| Crystal | Space group | Case | Theory | Remark | Result | experimental value |
|---|---|---|---|---|---|---|
| LiBrO4 | Cmcm | - | rev-vdW-DF2 | - | magnetic moment 0.00 μ_B/atom | - |
| RbPt4Sb2 | Cmcm | - | r2SCAN+rVV10 | - | magnetic moment 0.00 μ_B/atom | - |
| CsAu (caesium auride) | Fm-3m | - | r2SCAN+rVV10 | - | D_calc 6.04 g/cm^3; ΔE vs. competing phases 106 meV per atom; E_coh 2.51 eV atom⁻¹ | CsAu (CsCl type, Pm-3m): density = 7.065 g/cm³ |
| BaHfWO6 | P312 | - | r²SCAN | - | magnetic moment 0.00 μ_B/atom | - |
| BaYCuTe3 | Cmcm | - | HSE06 | - | computed energy gap 1.22 eV | - |
| NiTi3S6 | R-3 | - | PBE | - | bulk modulus B0 72 GPa | - |
| Ag4Sn3Se5 | R3m | - | PBE | - | volume 25.3 Å³ per atom | - |
| Cs5CuO3 | P4/mmm | - | PBE | - | magnetic moment 0.00 μ_B/atom | - |
| BaMgSi | P4/nmm | - | PBE | - | G 24 GPa; Young's modulus (Y) 59 GPa | - |
| Lu2ZnO4 | Fd-3m | - | r²SCAN | - | volume 13.4 Å³ per atom | - |
| LaSF | P4/nmm | - | r²SCAN | - | volume 19.1 Å³ per atom | volume = 19.09 Å³/atom (diffraction) |
| VCo6Be16 | Fd-3m | - | r²SCAN | the magnetic order is undecided | magnetic moment 0.26 μ_B/atom | - |
| TlCoIO6 | P312 | - | r2SCAN+U | - | D_calc 7.29 g/cm^3; ΔE vs. competing phases -5 meV per atom; DOS(EF) 0.07 per eV per atom | - |
| Na3Hg2 | P42/mnm | spin-unpolarized | PBE | - | D_calc 5.41 g/cm^3; E_coh 0.95 eV atom⁻¹; DOS(EF) 0.43 per eV per atom | Na3Hg2 (Na3Hg2 type, P42/mnm): density = 5.66 g/cm³ (X-ray density from lattice parameters) |
| Ba4CoFe3O11 | I4mm | - | r²SCAN | - | magnetic moment 0.00 μ_B/atom | - |
| Hg2NiPdS4 | C2/c | - | r2SCAN+rVV10 | - | D_calc 7.17 g/cm^3; ΔE vs. competing phases 44 meV per atom; E_coh 3.22 eV atom⁻¹ | - |